{"formula": "Ga₂Te₅", "sg": "C2/m", "case": "sheet, 1-layer", "xc": "rVV10", "formation energy per atom [eV atom⁻¹]": -0.09}
{"formula": "In₂Co₂Y₃La", "sg": "Cm", "xc": "PET-OMat-S (machine-learned potential)", "formation energy per atom [eV atom⁻¹]": -0.30}
{"formula": "SnPd₂", "sg": "P6̄2m", "xc": "PBEsol", "formation energy per atom [eV atom⁻¹]": -0.57}
{"formula": "Ga5AlP4As2", "sg": "Pm", "xc": "optB86b-vdW", "remark": "doubtful: it includes the strain energy of another functional's geometry", "formation energy per atom [eV atom⁻¹]": -0.40}
{"formula": "CuNi₃Fe₂", "sg": "P4/mmm", "xc": "r2SCAN+rVV10", "remark": "doubtful: it includes the strain energy of another functional's geometry", "formation energy per atom [eV atom⁻¹]": -0.05}
{"formula": "GaPd₂Ba", "sg": "R3̄m", "xc": "PBEsol", "formation energy per atom [eV atom⁻¹]": -0.67}
{"formula": "V2WRh", "sg": "P4/mmm", "xc": "vdW-DF2", "remark": "doubtful: it includes the strain energy of another functional's geometry", "formation energy per atom [eV atom⁻¹]": -0.13}
{"formula": "MgHg4O5", "sg": "I4/m", "xc": "vdW-DF-C09", "remark": "doubtful: it includes the strain energy of another functional's geometry", "formation energy per atom [eV atom⁻¹]": -1.20}
{"formula": "V5MnRu6", "sg": "Cmmm", "xc": "r2SCAN", "remark": "not the ground state; doubtful: it includes the strain energy of another functional's geometry", "formation energy per atom [eV atom⁻¹]": -0.32}
{"formula": "Nb₃TaSe₃S₃", "sg": "Pm", "xc": "r2SCAN", "formation energy per atom [eV atom⁻¹]": -1.10}
{"formula": "Ga₂MoTa₃C₂", "sg": "P3m1", "xc": "PET-MAD-S 1.6 (machine-learned potential)", "formation energy per atom [eV atom⁻¹]": -0.49}
{"formula": "Pt4CuSn", "sg": "C2/m", "xc": "LDA", "remark": "doubtful: it includes the strain energy of another functional's geometry", "formation energy per atom [eV atom⁻¹]": -0.16}
{"formula": "GaIn₃NAs₃", "sg": "Cm", "xc": "PBEsol", "formation energy per atom [eV atom⁻¹]": -0.07}
{"formula": "Nb5Al3", "sg": "I4/mcm", "xc": "PET-OMAD-S (machine-learned potential)", "formation energy per atom [eV atom⁻¹]": -0.23}
{"formula": "Sc₆Se₂Te₃S", "sg": "C2", "xc": "r2SCAN", "formation energy per atom [eV atom⁻¹]": -1.61}
{"formula": "Ag₆AsPS₆", "sg": "R3", "xc": "MACE-MPA-0 (machine-learned potential)", "remark": "doubtful: it relaxed to a cell whose proportions differ from the given one's by over 8%", "formation energy per atom [eV atom⁻¹]": -0.11}
{"formula": "Sc₂Se₃", "sg": "Fddd", "xc": "PBEsol", "formation energy per atom [eV atom⁻¹]": -1.73}
{"formula": "Ga₆Co₅Fe", "sg": "Immm", "xc": "PBEsol", "formation energy per atom [eV atom⁻¹]": -0.31}
{"formula": "GaIn₃PdSr", "sg": "Cm", "xc": "r2SCAN", "formation energy per atom [eV atom⁻¹]": -0.53}
{"formula": "IrV₂Te₆", "sg": "C2/m", "xc": "PBEsol", "formation energy per atom [eV atom⁻¹]": -0.25}
{"formula": "Y4HfC3N2", "sg": "Cm", "xc": "TPSS", "remark": "doubtful: it includes the strain energy of another functional's geometry", "formation energy per atom [eV atom⁻¹]": -0.96}
{"formula": "AuMgBa", "sg": "P6̄2m", "xc": "AM05", "remark": "doubtful: it includes the strain energy of another functional's geometry", "formation energy per atom [eV atom⁻¹]": -0.48}
{"formula": "SnSi₂Ge₃", "sg": "Cmc2₁", "xc": "WC", "remark": "doubtful: it includes the strain energy of another functional's geometry", "formation energy per atom [eV atom⁻¹]": 0.07}
{"formula": "SnAlIr₂Fe₁₂", "sg": "P2/m", "xc": "r2SCAN", "formation energy per atom [eV atom⁻¹]": -0.08}
{"formula": "In5PAs3Sb", "sg": "Imm2", "xc": "PBEsol", "formation energy per atom [eV atom⁻¹]": -0.15}
{"formula": "HfMoSn3Se10", "sg": "Cm", "xc": "TM", "remark": "doubtful: it includes the strain energy of another functional's geometry", "formation energy per atom [eV atom⁻¹]": -0.59}
{"formula": "Ni₃Cu₃Pt₄Ir₄", "sg": "P1", "xc": "PET-OMat-S (machine-learned potential)", "formation energy per atom [eV atom⁻¹]": 0.02}
{"formula": "Al₂CuO₄ spinel", "xc": "r2SCAN", "formation energy per atom [eV atom⁻¹]": -2.56, "measured": "formation enthalpy = -1824 kJ/mol (powder, DSC of the reaction with CO)"}
{"formula": "ZnCdGe2As4", "sg": "P1", "xc": "MACE-MPA-0 (machine-learned potential)", "formation energy per atom [eV atom⁻¹]": -0.13}
{"formula": "PtTi₅", "sg": "Cmmm", "xc": "PBEsol", "formation energy per atom [eV atom⁻¹]": -0.36}
{"formula": "Zn₂ScBa", "sg": "P4/mmm", "xc": "PBEsol", "formation energy per atom [eV atom⁻¹]": -0.18}
{"formula": "SnRu₄La₄GeSi₂", "sg": "I4mm", "xc": "r2SCAN", "formation energy per atom [eV atom⁻¹]": -0.74}